Computed values

When Zn4S3O (P3m1, no. 156) (biaxially strained by +1% in the (0001) plane) is calculated with hybrid DFT (HSE06), the calculated energy gap is 2.13 eV.
When rocksalt cesium iodide (biaxially strained by +1.5% in the (001) plane) is calculated with DFT (r2SCAN), the hole effective mass (harmonic mean over directions) is 1.400 mₑ, the E_strain is 1.817 meV atom⁻¹ and the mean in-plane stress (negative in compression) is 0.346 GPa.
We ran DFT (r2SCAN) on V4B6O15 (R3, no. 146) and found that its magnetization M is 0.16 μB/atom.
When WMoAl10 (P312, no. 149) (+1.5% uniaxial strain parallel to [1-100]) is calculated with DFT (r2SCAN), the atomic volume is 15.2 Å3/atom.
When Al2PAs (P3m1, no. 156) (+2% biaxial strain parallel to (0001), zero out-of-plane strain) is calculated with DFT (r2SCAN) (remark: without LO-TO splitting), the highest phonon wavenumber at q = 0 (without LO–TO splitting) is 456 cm⁻¹.
When B4N3P (Cm) (+2.4% shear strain between [010] and [100]) is calculated with DFT (PBEsol), the calculated energy gap is 1.07 eV.
We ran DFT (PBE) on ScAlN2 (P3m1, no. 156) (biaxially strained by +1.5% in the (0001) plane) and found that its lattice constant a is 3.391 Å, its c-axis length is 5.090 Å, its volumetric mass density is 3.275 g/cc, its mean nearest-neighbour (NN) spacing is 1.960 Å, its shortest Al–X distance (X in the first shell) is 1.894 Å and its maximum first-shell bond length around aluminum is 2.011 Å.
When Hf3Zr2C2N3 (R3m, no. 160) (biaxially strained by -0.8% in the (0001) plane) is calculated with PW91, the atomic volume is 12.2 Å3/atom.
We ran rev-vdW-DF2 on WS3 (tungsten trisulfide) (P4/nmm, no. 129) (3 GPa) and found that its lattice constant a is 6.275 Å, its c-axis length is 5.324 Å, its volumetric mass density is 4.436 g/cc, its mean nearest-neighbour (NN) spacing is 2.209 Å and its d_min(W–any atom) is 2.122 Å.
We ran GW (G₀W₀@PBEsol) on sinoite (disilicon dinitride oxide) (biaxially strained by +1.2% in the (001) plane) and found that its calculated smallest direct gap is 6.898 eV.
We ran DFT (r2SCAN) on VW2 (Fmmm) (-1.6% biaxial strain in the (001) plane) and found that its calculated energy gap is 0.00 eV.
We ran DFT (PBE) on Ba2In2O5 (I4/mmm) and found that its formation enthalpy is -1.97 eV per atom.
When FeCoZnSi (F-43m, no. 216) (3 GPa) is calculated with BLYP, the atomic volume is 12.5 Å3/atom.
When Pb2HgSn2Te5 (P4mm, no. 99) (biaxially strained by +2% in the (001) plane) is calculated with DFT (r2SCAN), the c-axis length is 15.99 Å, the volumetric mass density is 7.517 g/cc, the mean nearest-neighbour (NN) spacing is 3.105 Å, the shortest Hg–X distance (X in the first shell) is 2.914 Å, the maximum first-shell bond length around mercury is 3.224 Å and the out-of-plane strain ε⊥ for the (001) orientation is -0.387 %.
We ran SevenNet-l3i5 (machine-learned potential) on SrPbNbTiO6 (I-4, no. 82) (remark: without LO-TO splitting) and found that its highest phonon wavenumber at q = 0 (without LO–TO splitting) is 678 cm⁻¹.
We ran DFT (r2SCAN) on RbNb2O5 (Cmmm) (-2.25% biaxial strain in the (001) plane, other dimensions held) and found that its mean nearest-neighbour (NN) spacing is 2.085 Å, its shortest Nb–X distance (X in the first shell) is 1.957 Å and its maximum first-shell bond length around niobium is 2.127 Å.
When LiPtF6 (R-3, no. 148) (biaxially strained by -0.75% in the (0001) plane) is calculated with DFT (PBEsol), the lattice constant a is 4.974 Å, the c-axis length is 13.56 Å, the volumetric mass density is 5.418 g/cc, the mean nearest-neighbour (NN) spacing is 1.917 Å, the shortest Pt–X distance (X in the first shell) is 1.905 Å and the maximum first-shell bond length around platinum is 1.905 Å. Experiment gives unstrained LiPtF6 (R-3) a = 5.027, c = 13.656 Å (299 K, synchrotron powder XRD).
We ran DFT (PBEsol) on Ga2AlP3 (P3m1) and found that its elastic stiffness coefficient c13 is 42.32 GPa, its elastic stiffness coefficient c33 is 171.4 GPa and its elastic stiffness coefficient c44 is 44.40 GPa.
When Sn3SiC4 (P-43m, no. 215) (biaxially strained by +1% in the (001) plane) is calculated with RPBE, the hole effective mass (harmonic mean over directions) is 0.501 mₑ, the E_strain is 2.369 meV atom⁻¹ and the mean in-plane stress (negative in compression) is 2.430 GPa.
We ran DFT (PBEsol) on wurtzite gallium phosphide (biaxially strained by +4.5% in the (11-20) plane) (remark: without LO-TO splitting) and found that its highest phonon wavenumber at q = 0 (without LO–TO splitting) is 338 cm⁻¹. As measured, unstrained GaP (zinc blende, F-43m) has a highest zone-centre phonon of 367.3 cm⁻¹ (300 K, Raman scattering).
We ran HSE06@PBE on Ba2CdB6O12 (R-3, no. 148) and found that its calculated energy gap is 6.00 eV. When it is measured, the band gap is 4.59 eV (powder, UV-vis-NIR diffuse reflectance).
When Mg3CdO4 (Pm-3m, no. 221) is calculated with GW (G₀W₀@PBE), the calculated smallest direct gap is 4.616 eV.
When RuCo4Si10 (R-3m) (+3% uniaxial strain along [0001], other dimensions held) is calculated with DFT (PBE), the mean nearest-neighbour (NN) spacing is 2.338 Å, the shortest Ru–X distance (X in the first shell) is 2.482 Å and the maximum first-shell bond length around ruthenium is 2.614 Å.
When Zr2GeSiO8 (I-4, no. 82) (biaxially strained by +2% in the (100) plane) is calculated with DFT (PBEsol), the calculated smallest direct gap is 3.978 eV.